| formula | symmetry | case | measured | functional | result |
|---|---|---|---|---|---|
| HfTi2CN2 | #156 | - | - | DFT (PBE) | average volume per atom 10.6 Å^3/atom |
| wurtzite zinc(II) sulfide | - | initial structure: wurtzite | band gap = 3.91 eV (2H, 2 K, gap at Gamma) | GW (G0W0 from PBE) | calculated minimum direct band gap 3.439 eV |
| scandium silver oxide ScAgO2 | #194 | - | - | HSE06 hybrid DFT | calculated minimum direct band gap 4.191 eV |
| sodium titanium selenide NaTiSe2 | #166 | - | - | DFT (PBE) | average volume per atom 21.7 Å^3/atom |
| CaAl2Si2 | P-3m1 | on the lattice of SrAl2Si2 | unstrained CaAl2Si2 (CaAl2Si2 type, P-3m1): band gap = 0 eV (a metal, no gap) | r2SCAN meta-GGA | calculated energy band gap 0.00 eV |
| KBa3 | Fm-3m | - | - | DFT (PBEsol) | D(E) averaged from about 0.4 eV below to about 0.4 eV above EF 1.581 states/eV per atom; isotropic shear modulus μ (Hill approximation) 2.57 GPa; polycrystalline Young's modulus (Hill) 6.89 GPa; ω_max(Γ) of the simulation cell 90.92 cm⁻¹; enthalpy of mixing ΔH_mix with respect to pure Im-3m potassium and Im-3m barium 126.5 meV per atom; νH 0.341 |
| calcium magnesium antimonide CaMg2Sb2 | #164 | -1.5% biaxial strain parallel to (0001) | - | DFT-LDA | electron band mass 0.27 m0 |
| yttrium zirconium boride YZr3B8 | #191 | - | - | PET-OMAD-S (machine-learned potential) | elastic constant C44 208.4 GPa; ω_max(Γ) of the simulation cell 752.3 cm⁻¹; formation energy referenced to the P6/mmm phases of YB2 and ZrB2 -0.236 meV per atom; νH 0.148; longitudinal wave velocity of the polycrystalline aggregate 8.892 km/s; transverse elastic wave velocity in the polycrystal 5.715 km/s |
| aluminum arsenide | - | -1% uniaxial deformation along [111] | unstrained AlAs (F-43m): shear modulus = 44 GPa, Young's modulus = 116 GPa, Poisson's ratio = 0.27 | DFT (PBEsol) | isotropic shear modulus μ (Hill approximation) 39.90 GPa; polycrystalline Young's modulus (Hill) 101.4 GPa; elastic strain energy 0.911 meV per atom; uniaxial normal stress (compression negative) -1.260 GPa; νH 0.271 |
| cubic NaCaF3 | - | - | - | DFT (PBEsol) | average volume per atom 16.7 Å^3/atom |
| hexagonal close-packed rhenium | - | - | - | r2SCAN meta-GGA | D(E) averaged from about 0.2 eV below to about 0.2 eV above EF 0.742 states/eV per atom; average vF 5.279 10⁵ m/s |
| Ga3P2Sb | I-4m2 | - | Ga3P2Sb (alloy, F-43m): band gap = 1.7 eV (film, spectroscopic ellipsometry) | GW (G0W0 from PBE) | calculated energy band gap 1.19 eV |
| cubic boron arsenide | #216 | +1.6% biaxial strain parallel to (111) | unstrained BAs (F-43m): volume = 13.63 Å³/atom (diffraction) | PET-OMat-S (machine-learned potential) | average volume per atom 14.4 Å^3/atom |
| K2Te | Fm-3m | -1% uniaxial strain along [001] | unstrained K2Te (fluorite, Fm-3m): density = 2.52 g/cm³ (pycnometric) | r2SCAN meta-GGA | density 2.503 g/cc; avg. NN distance rNN 3.539 Å; shortest K–neighbor distance in the first coordination shell 3.539 Å; longest K bond length in the first coordination shell 3.539 Å; strain averaged over the two transverse directions 0.281 % |
| cristobalite-type BPO4 | I-4 | +1.5% biaxial strain in the (001) plane | - | optB86b-vdW | electron band mass 0.58 m0 |
| Ga4SbP3 | P-43m | - | - | DFT (PBE) | formation energy referenced to the F-43m phases of GaSb and GaP 55.46 meV per atom |